With r²SCAN, we obtain for rock-salt AgCl (Fm-3m) a volume per atom of 21.3 Å³ per atom. Experimentally, it has a volume of 21.33 Å³/atom (diffraction).
Calculations on VW (Pm-3m, no. 221) with PBE yield a theoretical energy band gap of 0.00 eV.
With PBE, we obtain for perovskite KMgF3 (Pm-3m, no. 221) a volume per atom of 13.3 Å³ per atom. Experiment gives it a volume of 12.67 Å³/atom (diffraction).
Calculations on CsCl-type RuSi (Pm-3m) (+1.5% uniaxial strain along [110]) with r²SCAN (remark: doubtful) yield a mean density of states in a window of roughly ±0.2 eV centred on E_F of 0.101 states/eV per atom.